First-principles data

Experiment gives SnBaS2 (P21/c) a volume of 28.57 Å³/atom (diffraction). According to DFT-PBE, SnBaS2 (P2_1/c, monoclinic) has a V/N of 30 Å³ per atom.
At the MS2 level, the InCuSSe (11-20) surface (P3m1, trigonal) (6.0 Å slab) shows an ionisation energy of 5.1 eV.
At the DFT-PBEsol level, the (111) surface of diamond-cubic Ge (Fd-3m) (19.7 Å film, hydrogen-capped) shows an ionisation energy of 4.3 eV.
At the DFT-PBEsol level, a (110) surface slab of Al2NiCo (thickness ~10 Å, Mn replacing the outermost Al atoms) shows a DOS within ~0.2 eV of E_F of 0.669 states/eV per atom, a spin polarization P close to the Fermi level of -6.80 % and a maximum atom-resolved spin moment of 3.629 μB.
As measured, Ca2N (R-3m) has a work function of 3.5 eV (photoemission). At the DFT (r2SCAN) level, the (11-20) surface of Ca2N (R-3m) (3.6 Å film) (remark: doubtful) shows an E_vac − E_F of 2.0 eV.
At the DFT-PBEsol level, carbon incorporated on the nitrogen sublattice (next to 3 Ti and 3 Zr) in Cr2Ti2ZrN5 (R3m, rhombohedral) (6.67% C-doped) shows a cell length a of 3.025 Å, a lattice constant c of 36.05 Å, an average bond length at the dopant site (6 nearest neighbors) of 2.163 Å and a per-atom volume change ΔV/V_0 of 0.584 %.
At the DFT-PBEsol level, the C16 FeZr2 (101) surface (10.4 Å slab) shows an E_vac − E_F of 3.8 eV.
According to r2SCAN+rVV10, an isolated sheet of rhombohedral boron nitride (3 layers thick) (remark: doubtful) has an ionisation energy of 6.1 eV.